compound & space group & case & method & remark & result & measured \\
\hline
MoPt$_{2}$Si$_{3}$ & No. 26 & +1% biaxial strain in the (001) plane & DFT-PBEsol & - & density of electronic states g(E) within roughly 0.4 eV on either side of the Fermi level 0.212 states/eV per atom; strain energy per atom 3.841 meV/atom; half-trace of the in-plane stress tensor (compression negative) 4.132 GPa & - \\
ordered CdS$_{0.5}$Se$_{0.5}$ & No. 160 & +1% biaxial strain in the (0001) plane & HSE06@PBE & - & calculated direct gap E$_{g}$,dir 1.526 eV & - \\
MgGeN$_{2}$ (magnesium germanium nitride) & No. 156 & -0.8% uniaxial strain along [0001] & DFT-PBE & - & volume 12.3 Å3/atom & - \\
ordered GaTe$_{0.25}$Se$_{0.5}$S$_{0.25}$ & No. 160 & +1.2% biaxial strain in the (0001) plane & PBE+D3(BJ) & - & calculated band gap 0.40 eV & - \\
GeSe (germanium selenide) & - & 2D form, -2% biaxial strain in its plane & HSEsol & - & EA 3.20 eV & - \\
PbSnHfRuO6 & F-43m & - & DFT-PBEsol & - & crystallographic density D$_{x}$ 9.076 g/cm3; avg. NN distance r$_{NN}$ 2.141 angstrom; unit-cell parameter a 8.007 angstrom; mean bond length between the Ru site and its 6 nearest neighbours 1.957 angstrom & - \\
AlVO$_{4}$ (aluminum vanadate) & No. 88 & - & DFT-PBE & doubtful: it includes the strain energy of another functional's geometry & formation energy per atom -2.33 eV atom⁻¹ & - \\
GaZr & No. 187 & - & DFT-r2SCAN & - & volume 19.9 Å3/atom & GaZr (I41/amd): volume = 19.20 Å³/atom (diffraction) \\
ordered In$_{0.75}$Al$_{0.25}$P$_{0.25}$As$_{0.75}$ & No. 156 & - & DFT-PBE & - & calculated direct gap E$_{g}$,dir 0.303 eV & - \\
hexagonal Ge2Sb2Te5 & P-3m1 & -2.4% biaxial strain in the (0001) plane, other dimensions held & DFT (LDA) & - & strain energy per atom 11.89 meV/atom; half-trace of the in-plane stress tensor (compression negative) -2.801 GPa & - \\
Li$_{2}$BaTa$_{2}$O$_{7}$ & No. 139 & +1.5% uniaxial strain along [110] & SCAN & - & harmonic average of the effective mass of holes over crystal directions 1.444 m_0 & - \\
ZrS2 & P21/c & - & GFN1-xTB (tight binding) & - & volume 21.1 Å3/atom & - \\
AlBP$_{2}$ & No. 12 & at 2 GPa & DFT-PBEsol & - & density of electronic states g(E) within roughly 0.2 eV on either side of the Fermi level 0.248 states/eV per atom & - \\
NiHI & No. 194 & - & DFT (LDA) & doubtful & density of electronic states g(E) within roughly 0.2 eV on either side of the Fermi level 0.504 states/eV per atom & - \\
Lu$_{2}$PCl$_{2}$Br & No. 10 & - & PET-OMat-S+D3(BJ) (machine-learned potential) & - & volume 30.0 Å3/atom & - \\
ordered MoSSe$_{0.25}$Te$_{0.75}$ & No. 156 & +1% biaxial strain in the (0001) plane, other dimensions held & rev-vdW-DF2 & - & strain energy per atom 2.603 meV/atom; half-trace of the in-plane stress tensor (compression negative) 2.121 GPa & - \\